Calculated properties

Within r2SCAN, YAuGe (P63mc) is found to have a longitudinal speed of sound of 4.18 km/s, a transverse speed of sound of 2.28 km/s and a Debye temperature of 273 K. As measured, it has a Debye temperature of 289 K (calorimetric, T^3 term of the low-temperature specific heat).
tetragonal rutile SnO2 was studied in vdW-DF3-opt2, where its longitudinal speed of sound equals 6.66 km/s, its transverse speed of sound equals 3.57 km/s and its Debye temperature equals 500 K. As measured, it has a longitudinal speed of sound of 6.91 km/s (polycrystal, ultrasonic), a transverse speed of sound of 3.4 km/s (cassiterite) and a Debye temperature of 563 K (rutile).
C15 ZrV2 was studied in vdW-DF3-opt2, where its longitudinal speed of sound equals 4.99 km/s, its transverse speed of sound equals 1.38 km/s and its Debye temperature equals 184 K. As measured, it has a Debye temperature of 229.5 K (polycrystal, 295 K, from elastic constants, resonant ultrasound spectroscopy).
CrB-type ZrNi was studied in r2SCAN+D3, where its longitudinal speed of sound equals 5.17 km/s, its transverse speed of sound equals 2.27 km/s and its Debye temperature equals 294 K. Measurements on ZrNi (Cmcm) find a Debye temperature of 270 K (CrB type).
Within optB86b-vdW, rock-salt RbF (Fm-3m) is found to have a longitudinal speed of sound of 3.56 km/s, a transverse speed of sound of 1.95 km/s and a Debye temperature of 224 K. As measured, it has a longitudinal speed of sound of 3.416 km/s (rock salt, 295 K, Hill average of single-crystal constants, ultrasonic pulse), a transverse speed of sound of 1.828 km/s (rock salt, 295 K, Hill average of single-crystal constants, ultrasonic pulse) and a Debye temperature of 216 K (NaCl structure, 298 K, from Debye-Waller factors, X-ray/neutron diffraction or Mossbauer).
Within vdW-DF3-opt2, body-centered cubic K is found to have a longitudinal speed of sound of 2.46 km/s, a transverse speed of sound of 1.18 km/s and a Debye temperature of 89.6 K. As measured, it has a longitudinal speed of sound of 2.597 km/s, a transverse speed of sound of 1230 m/s (at 12 MHz) and a Debye temperature of 89 K (bcc).
Pt (Fm-3m) was studied in vdW-DF2, where its longitudinal speed of sound equals 3.32 km/s, its transverse speed of sound equals 1.17 km/s and its Debye temperature equals 152 K. Measurements on it find a longitudinal speed of sound of 3.96 km/s (polycrystal, 293 K), a transverse speed of sound of 1730 m/s (293 K) and a Debye temperature of 225 K (fcc, 298 K).
naquite (FeSi) was studied in revTPSS, where its longitudinal speed of sound equals 8.46 km/s, its transverse speed of sound equals 5.04 km/s and its Debye temperature equals 755 K. When FeSi (P213) is measured, the Debye temperature is 515 K (calorimetric).